At the DFT-r2SCAN level, Fe<sub>3</sub>MnMoTa in P6<sub>3</sub>mc, #186 shows an average volume per atom of 13.2 Å³/atom.

At the DFT-r2SCAN level, CaHf<sub>5</sub>Pd in P2<sub>1</sub>/m, #11 shows a theoretical density of 10.74 g/cm³, a formation energy with respect to competing phases of 45 meV/atom, an E<sub>coh</sub> of 5.61 eV atom⁻¹ and a total density of states (TDOS) at E<sub>F</sub> of 0.59 per eV per atom.

At the DFT-r2SCAN level, Ba<sub>3</sub>CuO<sub>9</sub>Ru<sub>2</sub> in Cmcm, #63 shows a magnetic moment of 0.00 μ_B/atom.

At the DFT-PBEsol level, Al<sub>2</sub>Co<sub>2</sub>CuNiZr<sub>2</sub> in R3m, #160 shows a theoretical density of 7.13 g/cm³, a formation energy with respect to competing phases of 53 meV/atom and a total density of states (TDOS) at E<sub>F</sub> of 0.76 per eV per atom.

At the DFT-r2SCAN level, CrNiSi2 in Pbam shows a magnetic moment of 0.00 μ_B/atom.

According to DFT-r2SCAN, Ga<sub>2</sub>GeMgO<sub>6</sub> in Imma, #74 has a theoretical density of 5.36 g/cm³, a formation energy with respect to competing phases of 45 meV/atom and an E<sub>coh</sub> of 5.01 eV atom⁻¹.

According to DFT-r2SCAN, CaIrLa<sub>2</sub>O<sub>6</sub> in Pc, #7 (remark: the magnetic order is undecided) has a largest atom-resolved magnetic moment of 0.50 μB, a magnetization of 0.08 T and a ferromagnetic stabilization energy relative to the lowest competing magnetic order of 1 meV per magnetic atom.

According to DFT-r2SCAN, C<sub>4</sub>HfZr<sub>4</sub> in P6<sub>3</sub>/mmc, #194 has a magnetic moment of 0.00 μ_B/atom.

According to DFT (LDA), B<sub>2</sub>Co<sub>2</sub>LaNi<sub>6</sub>Y in P6/mmm, #191 (compare: mixture) has a volume V calculated within the local density approximation (LDA) of 11.86 Å³/atom, a LDA formation energy of -0.411 eV atom⁻¹ and a maximum atomic moment m<sub>max</sub> within the LDA of 1.04 μB.

At the DFT-PBEsol level, C<sub>3</sub>Nb<sub>3</sub>Y in Cm, #8 shows an E<sub>form</sub> of -0.60 eV atom⁻¹.

According to r2SCAN+U, NiFe2O4 in C2/m has an E<sub>form</sub> of -1.58 eV atom⁻¹. Experimentally, NiFe2O4 (alloy, Fd-3m) has a formation enthalpy of -1071 kJ/mol (298.15 K, assessed experimental thermochemistry).

At the DFT-r2SCAN level, FeMoPt<sub>2</sub> in I4/mmm, #139 shows a bulk modulus of 244 GPa.

At the r2SCAN+rVV10 level, Bi<sub>2</sub>GaZr<sub>5</sub> in Pnma, #62 shows an average volume per atom of 22.4 Å³/atom.

At the DFT-r2SCAN level, Mo2FeRu2Si in P-6m2 shows a rigidity modulus of 86 GPa and an elastic modulus of 230 GPa.

According to DFT-HSE06, Ba<sub>2</sub>CaO<sub>12</sub>SrV<sub>2</sub>W<sub>2</sub> in R-3, #148 has an E<sub>form</sub> of -2.74 eV atom⁻¹.

According to r2SCAN+rVV10, CIn in F-43m, #216 has an E<sub>form</sub> of 1.33 eV atom⁻¹.

At the DFT-r2SCAN level, CrGa<sub>8</sub>Ti<sub>15</sub> in P-6m2, #187 shows a rigidity modulus of 74 GPa and an elastic modulus of 183 GPa.

According to DFT-HSE06, Cd<sub>3</sub>Te<sub>4</sub>Zn in P-43m, #215 has a calculated min. direct gap of 1.71 eV and a calculated E<sub>g</sub> (with SOC) of 1.41 eV.

At the HSE06+D3 level, PdTe6O13 in P-1 (no spin) shows an average volume per atom of 14.5 Å³/atom.

At the DFT-r2SCAN level, the (0001) surface of FeZnP2 in P63/mmc (remark: perhaps lowered by a distortion) shows a surface energy of 0.78 J m-2.

At the r2SCAN+rVV10 level, a (100)-oriented surface of CdInNaSb<sub>2</sub> in P2/m, #10 shows a surface energy of 0.39 J m-2.

According to DFT-r2SCAN, a (110)-oriented surface of KO<sub>6</sub>RuSrTi in Pmmm, #47 (remark: may be polar) has a surface energy of 1.06 J m-2.

According to r2SCAN+rVV10, BiS<sub>7</sub>Ta<sub>2</sub> in P2<sub>1</sub>/m, #11 has an E<sub>form</sub> of -0.74 eV atom⁻¹.

According to DFT-r2SCAN, CaCdO<sub>3</sub>TeV in P2<sub>1</sub>, #4 (remark: the magnetic order is undecided) has a largest atom-resolved magnetic moment of 0.74 μB, a magnetization of 0.08 T and a ferromagnetic stabilization energy relative to the lowest competing magnetic order of 0.0 meV per magnetic atom.